Computed values

Within PET-OMat-S (machine-learned potential), tetragonal SrAgCoAs2 (P4/nmm, No. 129) (remark: without LO-TO splitting) is found to have a top optical phonon of 250 cm⁻¹.
Within r²SCAN, hexagonal TiNbAlC(11-20) (P-6m2, No. 187) (4.6 Å thick film) is found to have a density of states within about 0.2 eV of the Fermi level of 0.677 states/eV per atom.
Within GGA-PBEsol, the (010) surface of ZrTiSi4 (Amm2) (3.6 Å film) is found to have a work function of 4.41 eV.
tetragonal RhCuAl4(100) (I422, No. 97) (6.0 Å thick film) was studied in PET-OMAD-S (machine-learned potential), where its surface energy equals 1.69 J/m².
tetragonal K3NaIn4Te8 (P422, No. 89) was studied in PET-OMAD-S (machine-learned potential), where its volume equals 32.4 Å³ per atom.
Within GGA-PBEsol, rhombohedral MgZnGe2O6 (R3, No. 146) is found to have a volume of 9.9 Å³ per atom.
Within GGA-PBEsol, monoclinic AlIn4GaN6 (Cm, No. 8) is found to have a density of 6.436 g/cm³, a mean distance to the nearest neighbour of 1.996 Å, a lattice constant a of 5.894 Å, a lattice constant b of 10.23 Å, a lattice constant c of 5.480 Å and a β of the conventional cell of 90.06 °.
When MgGeO3 (C2/c) is measured, the volume is 10.88 Å³/atom (293 K, diffraction). Within GGA-PBEsol, perovskite MgGeO3 (Pnma, No. 62) is found to have a volume of 9.3 Å³ per atom.
Within r²SCAN, a neutral Mo monovacancy (site 1 of 3) in trigonal TaWMo3P5 (P3m1, No. 156) (30 atoms per supercell) is found to have a density of states within about 0.4 eV of the Fermi level of 0.342 states/eV per atom.
Within GGA-PBE, the (110) surface of beta-PtI2 (P21/c) (10.3 Å film) (remark: doubtful: it includes the strain energy of another functional's geometry) is found to have a surface energy of 0.18 J/m².
In the lab, bulk In2O3 (cubic, Ia-3) shows a band gap of 2.8 eV (direct). Within HSE06@PBE, monoclinic In2O3(001) (C2/c, No. 15) (5.3 Å thick film) is found to have a theoretical smallest direct gap of 3.092 eV.
orthorhombic PtPdGeSi(100) (Pmn2_1, No. 31) (8.9 Å thick film) was studied in PW91 (remark: doubtful: it includes the strain energy of another functional's geometry), where its surface energy equals 1.26 J/m².
In experiments on bulk Sb2Te3 (tetradymite, R-3m), the band gap is 0.3 eV (298 K). Within HSE, a sheet of rhombohedral Sb2Te3 (R-3m) (2 layers) is found to have a theoretical band gap of 0.72 eV.
Experimentally, AlN (P63mc) has an ionisation energy of 9.5 eV (air-exposed epitaxial film, unchanged after sputter and anneal, synchrotron ARUPS). Within GGA-PBE, 2H-AlN(11-20) (4.7 Å thick film) is found to have an ionization potential of 5.36 eV.
Within rev-vdW-DF2, monoclinic SnSi3CGe3(010) (Cm, No. 8) (7.6 Å thick film) (remark: doubtful) is found to have a work function of 4.36 eV.
The (10-10) surface of WAs (P63mc) (5.2 Å film) was studied in r2SCAN+rVV10, where its density of states within about 0.4 eV of the Fermi level equals 0.638 states/eV per atom.
In the lab, Co3In2S2 (R-3m) shows a = 5.32, c = 13.68 Å (single crystal, single-crystal XRD). shandite Co3In2S2 was studied in GGA-PBEsol, where its lattice constant a equals 5.237 Å and its lattice constant c equals 13.38 Å.
hexagonal CrTaS4 (P-6m2, No. 187) was studied in rev-vdW-DF2, where its density of states within about 0.4 eV of the Fermi level equals 0.436 states/eV per atom.
Experimentally, Li2AgBi (F-43m) has a volume of 19.10 Å³/atom (diffraction). cubic Li2AgBi (F-43m, No. 216) was studied in GGA-PBEsol, where its volume equals 19.0 Å³ per atom.
Within GGA-PBE, hexagonal ordered Ta0.25Nb0.75C (P-6m2, No. 187) is found to have a density of states within about 0.4 eV of the Fermi level of 0.394 states/eV per atom.
Within GGA-PBEsol, tetragonal Ti4CN(100) (I-4m2, No. 119) (4.2 Å thick film) is found to have a surface energy of 2.06 J/m².
A neutral Sc monovacancy (site 1 of 4) in triclinic Sc8InGaAl2N12 (P-1, No. 2) (24-atom cell, μ_i = μ_i(pure element)) was studied in rev-vdW-DF2 (remark: doubtful: it includes the strain energy of another functional's geometry), where its defect formation energy equals 9.17 eV.
As measured, Zr2Fe (I4/mcm) has a volume of 19.01 Å³/atom (diffraction). Zr2Fe (I4/mcm) was studied in PET-OMat-S (machine-learned potential), where its volume equals 18.7 Å³ per atom.
Within AM05, a Ge-for-Be substitution in cubic Be4NiSi (F-43m, No. 216) (site fraction 1/16) is found to have a density of states within about 0.4 eV of the Fermi level of 0.267 states/eV per atom.